crystal & symmetry & system & functional & remark & result & expt. \\
\hline
Zn₄Se₃S & P-43m, no. 215 & - & PET-OMat-S (machine-learned potential) & - & frequency of the lowest Γ-point optical mode (negative values denote imaginary frequencies) 72.64 cm^-1 & - \\
zinc-blende ZnSe & F-43m & +1% uniaxial strain along [111] & B3PW91 & - & theoretical E_gap 2.5 eV & unstrained ZnSe (cubic, F-43m): band gap 2.67 eV (300 K) \\
tetragonal SnO & - & biaxial ε∥ = -1.5%, (001) plane & DFT (LDA) & - & density of states at the Fermi level 0.027 states/eV per atom & - \\
TiHf₂TaSi₄ & Pmmm, no. 47 & - & DFT (PBEsol) & - & average DOS within approximately ±0.2 eV of the Fermi level 0.530 states/eV per atom & - \\
AuCu₃Sn₄ & P2/m, no. 10 & +1.5% uniaxial deformation along [100] & vdW-DF-cx & - & theoretical E_gap 0.0 eV & - \\
NbAs & I4₁md, no. 109 & biaxial ε∥ = -1%, (001) plane & PET-OMAD-S (machine-learned potential) & - & elastic strain energy 2.785 meV/atom; mean in-plane stress σ∥ (positive = tensile) -2.619 GPa & - \\
rock-salt LiH & - & - & PBE+D2 & - & atomic volume 7 Å3/atom & volume 8.45 Å³/atom (diffraction) \\
BiAsPI & P3m1 & at 1 GPa & PBE+D3 & - & atomic volume 27 Å3/atom & - \\
beta-LiGaO₂ & - & - & PBE0@PBE & - & theoretical smallest direct gap 5.582 eV & band gap 5.6 eV (powder, optical band gap) \\
AgPt2YO4 & I4/mmm & - & DFT (PBE) & - & heat of formation -1.1 eV/atom & - \\
FeOCl-type ZrNCl & - & - & PBE+D3(BJ) & without LO-TO splitting & ω_max(Γ) 646 cm^-1 & ZrNCl (R-3m): highest zone-centre phonon 605 cm⁻¹ (Raman scattering) \\
CsLaS₂ & R-3m, no. 166 & biaxial ε∥ = +1%, (0001) plane & PET-OMAD-S (machine-learned potential) & - & atomic volume 32 Å3/atom & - \\
Zn₂SnHfO₆ & R3, no. 146 & - & DFT (PBEsol) & - & volumetric mass density 7.646 g/cm^3; mean nearest-neighbour (NN) spacing 2.000 Å; a-axis lattice constant 5.273 Å; lattice constant c 14.18 Å; average distance from the Hf site to its 6 nearest neighbors 2.078 Å & - \\
Ta4NbWCN5 & Pm & - & DFT (PBE) & - & average DOS within approximately ±0.4 eV of the Fermi level 0.146 states/eV per atom & - \\
Pd₃Cu & Cmmm, no. 65 & - & EAM (force field) & without LO-TO splitting & ω_max(Γ) 232 cm^-1 & - \\
CuCdSn₂O₆ & R3, no. 146 & - & DFT (PBE) & - & magnetic moment 0.1 Bohr magnetons per atom & - \\
CsCl-type ScAl & - & - & DFT (PBE) & - & average DOS within approximately ±0.2 eV of the Fermi level 0.416 states/eV per atom; mean Fermi velocity ⟨vF⟩ 4.569 10⁵ m/s; G_VRH 40.84 GPa; VRH Young's modulus 104.0 GPa; C11 91.89 GPa; C12 68.78 GPa & - \\
Hf3Mo3C2N4 & P3m1 & +1.5% biaxial strain in the (11-20) plane & PET-MAD-S 1.6 (machine-learned potential) & - & atomic volume 11 Å3/atom & - \\
PdCoOS & R3m & +2% biaxial strain in the (11-20) plane & WC & doubtful & average DOS within approximately ±0.2 eV of the Fermi level 0.455 states/eV per atom & - \\
K₂SeBr₆ & Fm-3m, no. 225 & - & DFT (PBE) & - & atomic volume 34 Å3/atom & volume 30.91 Å³/atom (diffraction) \\
tausonite (SrTiO₃) & - & - & DFT (PBE) & - & frequency of the lowest Γ-point optical mode (negative values denote imaginary frequencies) -119.5 cm^-1 & - \\
Si2GeSn & P3m1 & - & DFT (PBE) & - & frequency of the lowest Γ-point optical mode (negative values denote imaginary frequencies) 58.27 cm^-1 & - \\
hexagonal LaCl₃ & - & biaxial ε∥ = -2.4%, (0001) plane & DFT (PBE) & - & atomic volume 27 Å3/atom & - \\
WAl₁₂ & Im-3, no. 204 & - & DFT (PBE) & - & average DOS within approximately ±0.4 eV of the Fermi level 0.325 states/eV per atom & - \\
ZrMo2O8 & P-3m1 & -0.75% biaxial strain in the (0001) plane & vdW-DF-cx & - & theoretical smallest direct gap 3.214 eV & - \\
Mg₂SnSiN₄ & I-4, no. 82 & -1.6% uniaxial deformation along [001] & DFT (LDA) & - & orientationally averaged effective hole mass (harmonic average) 1.029 m₀; elastic strain energy 0.874 meV/atom; applied uniaxial stress (σ > 0 for tension) -1.386 GPa & - \\
Mg₆MnCoO₈ & P4/mmm, no. 123 & - & PBE+U & - & heat of formation -2.7 eV/atom & - \\
LiInTe₂ & Fd-3m, no. 227 & - & MACE-MPA-0 (machine-learned potential) & - & K0 30 GPa & - \\
CdPtH₆ & R-3, no. 148 & at p = 3 GPa & GW (G0W0 from PBEsol) & - & theoretical smallest direct gap 3.202 eV & - \\
HfSnSe₄ & Imma, no. 74 & in the HfSnS₄ lattice & DFT (r2SCAN) & - & frequency of the lowest Γ-point optical mode (negative values denote imaginary frequencies) 24.51 cm^-1 & - \\
InGa₅AlSb₇ & R3m, no. 160 & biaxial ε∥ = +2.4%, (10-10) plane & PET-MAD-S 1.6 (machine-learned potential) & - & elastic strain energy 9.953 meV/atom; mean in-plane stress σ∥ (positive = tensile) 2.170 GPa & - \\
Li₂Mn₃F₈ & R-3m, no. 166 & - & LDA+U & - & magnetic moment 1.2 Bohr magnetons per atom & - \\